MnCoGe in No. 186 was studied in r²SCAN (remark: the magnetic order is undecided), where its net moment equals 0.00 μB/atom. In the lab, MnCoGe (orthorhombic TiNiSi-type, Pnma) shows a saturation moment per atom of 1.287 μB (literature measurement).
Within r²SCAN, CaZrTi2O7 in No. 2 is found to have a shear modulus of 92 GPa and a Young's modulus of 235 GPa.
HfCuSi in No. 62 was studied in r²SCAN, where its energy of formation equals -0.64 eV/atom.
Li2SiSe3 in No. 36 was studied in r²SCAN+D4, where its net moment equals 0.00 μB/atom.
V8Ru in No. 139 was studied in r²SCAN, where its net moment equals 0.00 μB/atom.
Within HSE06, BiSc(PO4)2 in I-4m2 is found to have an energy of formation of -2.45 eV/atom.
Within PBE0, Ca2Al6O11 in Pnnm is found to have an electronic permittivity of 2.81, a lowest optical vibration at Γ of 50 cm⁻¹ and a highest vibration at Γ, with the longitudinal shift of 982 cm⁻¹.
Y2Ge in No. 189 was studied in r²SCAN+rVV10, where its calculated band gap equals 0.00 eV.
Within DD-r²SCANH with spin-orbit coupling, Zn3In2O6 in No. 1 is found to have an excess of the least direct gap over the band gap by DD-r2SCANH of 0.00 eV.
LaMnSbO6 in P312 was studied in r²SCAN, where its Debye mean of the sound speeds equals 3.59 km/s, its highest sound speed in any direction equals 7.11 km/s, its lowest sound speed in any direction equals 2.62 km/s, its acoustic impedance of a polycrystal equals 36.6 MRayl and its least lattice thermal conductivity at 300 K by Cahill's model equals 1.08 W/(m K).
The (0001) surface of BiTiRuO6 in No. 149 was studied in r²SCAN, where its surface energy equals 0.57 J/m2.
InSb2Te in P-3m1 (gap: HSE06, wavelength: 248, period: 100, width: 30, height: 150) was studied in Meep, on r²SCAN, where its wire-grid extinction ratio at 248 nm equals 26.1 dB and its wire-grid transmittance at 248 nm equals 49 %.
Cd3BeS4 in No. 31 was studied in r²SCAN+rVV10, where its density equals 4.52 g/cm³, its energy above competing phases equals 19 meV/atom and its cohesive energy equals 3.40 eV/atom.
Na2TeO3 in No. 147 was studied in Meep, on r²SCAN with the gap of HSE06, where its efficiency of a flat lens's zone at 532 nm equals 17.5 %.
Within r²SCAN+rVV10, BiAlTeCl4 in No. 82 is found to have a calculated Kane energy of the transition across the least direct gap of 0.01 eV and a calculated height of the onset of absorption above the band gap of 0.19 eV.
Within r²SCAN, NaGe3P3 in Pmc21 is found to have an energy of formation of -0.22 eV/atom.
Within HSE06, GeO2 in No. 43 is found to have a calculated least direct gap of 5.35 eV. As measured, GeO2 (rutile, P42/mnm) has a band gap of 4.68 eV (10 K, optical absorption).
ThW2SiC in No. 63 was studied in r²SCAN, where its density equals 12.59 g/cm³, its energy above competing phases equals -36 meV/atom, its cohesive energy equals 7.26 eV/atom and its states at Fermi level equals 0.36 per eV per atom.
The (011) surface of Na2Y2B2TeO10 in No. 14 was studied in r²SCAN+rVV10, where its surface energy equals 1.09 J/m2.
CsTlMnCl4 in P21/m was studied in r²SCAN+U+rVV10, where its energy of formation equals -1.69 eV/atom.
Within r²SCAN, MgRuO4 in No. 13 is found to have an energy of formation of -1.60 eV/atom.
ZrSn2 in No. 70 was studied in r²SCAN, where its volume equals 22.8 Å³/atom.
Within r²SCAN, the (11-1) surface of HfSnO4 in No. 13 is found to have a surface energy of 1.39 J/m2.
Within PBEsol, the (210) surface of ZrNbN in No. 129 is found to have a work function of 3.39 eV.